| crystal | space group | system | theory | remark | net magnetization [Bohr magnetons per atom] | experiment |
|---|---|---|---|---|---|---|
| hexagonal MnBi | P63/mmc, No. 194 | (11-20) in-plane biaxial strain of -1.5% | revTPSS | - | 1.7 | MnBi (P63/mmc): net moment 2.05 μB/atom (at 5 K, by magnetometry, on a single crystal) |
| MnNbSn2 | P21 | - | DFT (PBEsol) | - | 0.7 | - |
| trigonal CoAgNi | P3m1, No. 156 | under uniaxial strain of -2.25% in the [0001] direction | rev-vdW-DF2 | doubtful | 0.0 | - |
| tetragonal Ba2TiMnSb4 | I-4m2, No. 119 | +2.25% shear deformation between [110] and [001] | AM05 | doubtful | 0.4 | - |
| orthorhombic NiWO4 | Cmmm, No. 65 | alternating spin-up and spin-down (110) planes | rev-vdW-DF2 | - | 0.0 | - |
| monoclinic Ca2CoTaO6 | P21/m, No. 11 | - | r2SCAN meta-GGA | - | 0.0 | - |
| monoclinic LiAgCoF4 | P2, No. 3 | - | r2SCAN meta-GGA | - | 0.2 | - |
| L12 PtFe3 | Pm-3m | - | WC | - | 2.1 | saturation moment per atom 2.15 μB |
| orthorhombic SrLaFe3O7 | Cmm2, No. 35 | - | PBE+U | - | 0.4 | - |
| orthorhombic Eu2Pd3P5 | Ibam, No. 72 | - | PBE+U | - | 1.4 | - |
| orthorhombic FeCo2Ga | Cmmm, No. 65 | (001) in-plane biaxial strain of +3% | r2SCAN meta-GGA | - | 1.3 | unstrained FeCo2Ga (Fm-3m): saturation moment per atom 1.29 μB |
| Nb2TiVO8 | Cm | -0.8% biaxial strain in the (001) plane | DFT (PBEsol) | - | 0.2 | - |
| Na2FeO4 | Cmcm | - | r2SCAN meta-GGA | - | 0.3 | - |
| tetragonal MnFePt3Ni3 | P4mm, No. 99 | - | DFT (PBE) | - | 1.2 | - |
| Li2VSe2 | P-4m2 | spins alternating (100) planes | HSE06 hybrid DFT | - | 0.0 | - |
| hexagonal Eu3FeC3 | P63/m, No. 176 | - | PBE+U | - | 3.0 | - |
| CoCu2Al | R-3m | - | DFT (PBEsol) | - | 0.4 | - |
| orthorhombic Cr2NbN3 | Immm, No. 71 | - | vdW-DF-cx | - | 0.7 | - |
| BiVSe4 | Cmmm | - | DFT (PBE) | - | 0.1 | - |
| trigonal CaMn2As2 | P-3m1, No. 164 | (0001) in-plane biaxial strain of +1% | DFT (PBEsol) | - | 0.0 | - |
| hexagonal Li8CoO6 | P63cm, No. 185 | - | DFT (PBE) | doubtful | 0.1 | - |
| SrCo2P2 | I4/mmm | +1.6% uniaxial strain along [001], other dimensions held | DFT (PBE) | - | 0.1 | - |
| tetragonal NaNiRhF6 | P42nm, No. 102 | - | PBE+U | - | 0.2 | - |
| orthorhombic Fe6CoNi | Amm2, No. 38 | (001) in-plane biaxial strain of +1% | r2SCAN meta-GGA | - | 2.4 | - |